Formula; Symmetry; Case; Theory; Remark; Result; measured
Hg3S2Se; P63mc; -; PBEsol; -; formation energy from the elements -0.2 eV/atom; -
VMn2Si; P4/mmm; -1.5% biaxial strain in the (001) plane; WC; -; V/N 11 Å³/atom; -
monoclinic Li2SrCaMg2Si2N6; C2; -; HSE06; -; CBM effective mass 0.39 m_0; -
Ta3NbO10; Cm; at 4 GPa; optB88-vdW; doubtful; orientationally averaged effective hole mass (harmonic average) 2.132 m_0; -
YCo5; P6/mmm; +2% uniaxial strain along [11-20]; r²SCAN+rVV10; doubtful: the cells may be in different spin or electronic states, so their differences needn't come from the stated change; "electronic DOS in a window of about ±0.2 eV centered on the Fermi energy 0.934 states/eV per atom; spin polarization around the Fermi energy -70.60 %; largest on-site spin moment 1.750 Bohr magnetons"; unstrained YCo5 (P6/mmm): ordered moment = 1.77 μB (for Co, polarized neutron diffraction)
rhombohedral Sn2Ge5Te7; R-3m; ε = +2% along [0001], all other strain components zero; r2SCAN; -; "strain energy per atom 2.691 meV/atom; uniaxial stress (+ tensile, − compressive) 1.643 GPa"; -
rhombohedral Ga2Al2N3Sb; R3m; -; PET-MAD-S 1.6 (machine-learned potential); without LO-TO splitting; highest Γ-point phonon frequency 763 cm^-1; -
trigonal LiCu4S4; P-3m1; -; PBEsol; -; electronic DOS in a window of about ±0.2 eV centered on the Fermi energy 0.248 states/eV per atom; -